First-principles data

compound, space group, system, functional, remark, result, experimental value
triclinic Co2Cu2Ni, P1, -, EAM (force field), -, relative energy E_rel (reference: C2/m ordering) 0.090 meV/atom, -
hexagonal Ga6YZn2, P6/mmm, -, PET-OMat-S (machine-learned potential), -, C44 6.54 GPa; VRH Poisson's ratio 0.412; longitudinal sound velocity vl (polycrystalline) 3.264 km/s; polycrystalline shear wave velocity 1.265 km/s; Debye temperature from elastic wave velocities 160.0 K, -
tetragonal Pb3Pt4Y2Zn, P-4m2, -, mBEEF, -, spectral reflectance at 589 nm 56.90 %; n at 589 nm 2.921; imaginary refractive index (589 nm) 3.426; n at 193 nm 1.444; imaginary refractive index (193 nm) 2.062, -
tetragonal Ag3Hf4Ru, P4/mmm, -, revTPSS, -, electronic density of states near the Fermi level (within about 0.2 eV) 0.897 states/eV per atom, -
monoclinic Co3PtS4Se4, C2/m, -, rVV10, without LO-TO splitting, highest optical phonon frequency at Γ 321 cm⁻¹, -
triclinic B3LiS5, P1, -, hybrid DFT (HSE06), -, formation enthalpy -0.6 eV atom⁻¹, -
monoclinic C28H32CdO9, C2, -, GW (G0W0@r²SCAN), -, calculated direct band gap 5.136 eV, -
Ba2CaSb2, P-3m1, -, DFT (r2SCAN), -, lowest zone-center optical phonon frequency (negative if imaginary) 57.40 cm⁻¹, -
orthorhombic AgLa2Pd2, Cmmm, -, SCAN, -, electronic density of states near the Fermi level (within about 0.2 eV) 0.623 states/eV per atom, -
triclinic AuBr2I3K2, P-1, -, LC-ωPBE, -, calculated energy band gap 4.6 eV, -
cubic CoNi5S8, F-43m, under uniaxial strain of +2.4% in the [110] direction, DFT (r2SCAN), -, V/N 15 Å3/atom, -
orthorhombic AuSr4Zn3, Pmm2, -, r²SCAN+rVV10, -, V/N 30 Å3/atom, -
orthorhombic Ba6HfO14Zr3, Amm2, -, DFT (r2SCAN), -, unit-cell parameter a 5.930 angstrom; cell length b 5.930 angstrom; lattice constant c 21.83 angstrom; density 6.489 g/cc; mean nearest-neighbour distance 2.256 angstrom, -
triclinic Ga2Se2Te, P1, biaxially strained by +2.4% in the (001) plane, GLLB-SC, -, harmonic average of the effective mass of holes over crystal directions 0.402 m_e, -
2H-LiS2Ta, -, -, DFT (r2SCAN), -, unit-cell parameter a 3.348 angstrom; lattice constant c 12.90 angstrom; density 6.686 g/cc; mean nearest-neighbour distance 2.505 angstrom; shortest S–X distance (X in the first shell) 2.492 angstrom; longest S bond length in the first coordination shell 2.542 angstrom, -
Ta3W, Immm, -, r²SCAN+rVV10+SOC, -, electronic density of states near the Fermi level (within about 0.2 eV) 0.906 states/eV per atom; Fermi velocity averaged over the Fermi surface 4.898 10⁵ m/s, -
trigonal O8S2SrZn, P-3, -, DFT (PBEsol), -, formation enthalpy -1.9 eV atom⁻¹, -
monoclinic BaLaSrTe4Zn, P2/m, -, MS0, doubtful: it includes the strain energy of another functional's geometry, formation enthalpy -1.3 eV atom⁻¹, -
W2TiMoS8, P3m1, "+1.6% biaxial strain in the (0001) plane, other dimensions held", r²SCAN+rVV10, -, energy relative to the unstrained structure 7.769 meV/atom; ⟨σ∥⟩ (tension positive) 4.316 GPa, -
Ti2TaAl3, Cmmm, -, PBEsol+DMFT, -, largest lasting magnetic moment of any d shell in the paramagnetic regime 0.210 μ_B; max. instantaneous d moment 1.631 μ_B; quasiparticle mass enhancement 1.170, -
trigonal Cd6Se5Te3Zn2, P3m1, -, PET-MAD-S 1.6 (machine-learned potential), -, formation enthalpy -0.7 eV atom⁻¹, -
trigonal STaTe3Zr, P3m1, -, rev-vdW-DF2, -, formation enthalpy -0.8 eV atom⁻¹, -
AmOBr, P4/nmm, -, rev-vdW-DF2, -, V/N 20 Å3/atom, volume = 20.20 Å³/atom (diffraction)
monoclinic MnSiSn5V2, C2, "+3.6% equibiaxial strain in (001), other strain components zero", BEEF-vdW, -, magnetic moment per atom 0.5 μB/atom, -
tetragonal P4SiSnZn2, I-4, -, DFT (r2SCAN), -, harmonic average of the effective mass of holes over crystal directions 0.256 m_e; G_VRH 50.11 GPa; VRH-averaged elastic modulus E 125.0 GPa; C11 128.3 GPa; C12 57.37 GPa, -
monoclinic Ba3P4Tl2, C2/c, -, DFT (PBEsol), -, CBM effective mass 0.30 m_e, -
Ir3In4, R-3m, -, DFT (r2SCAN), -, electronic density of states near the Fermi level (within about 0.2 eV) 0.455 states/eV per atom, -
rhombohedral Cl6CsI, R-3, -, HSE06+BSE, -, Eb^exc of the direct-exciton ground state 1.577 eV; E_opt (first bright exciton) 2.250 eV; onset energy of strong light absorption (abs. coeff. 10/μm) 2.160 eV, -
tetragonal CuRuW, I4mm, biaxially strained by +1% in the (110) plane, MACE-MPA-0 (machine-learned potential), -, V/N 14 Å3/atom, -
Li6PO5I, F-43m, +1% biaxial strain in the (001) plane, DFT (PBEsol), -, energy relative to the unstrained structure 0.765 meV/atom; ⟨σ∥⟩ (tension positive) 1.120 GPa, -
orthorhombic Al5FeV2, Cmmm, -, DFT (PBEsol), -, unit-cell parameter a 5.318 angstrom; cell length b 8.004 angstrom; lattice constant c 5.321 angstrom; density 4.291 g/cc; mean nearest-neighbour distance 2.631 angstrom; shortest Al–X distance (X in the first shell) 2.603 angstrom, -
orthorhombic IrO4Ti, Cmmm, -, hybrid DFT (HSE06), doubtful: it includes the strain energy of another functional's geometry, relative energy E_rel (reference: I41md ordering) 2.741 meV/atom, -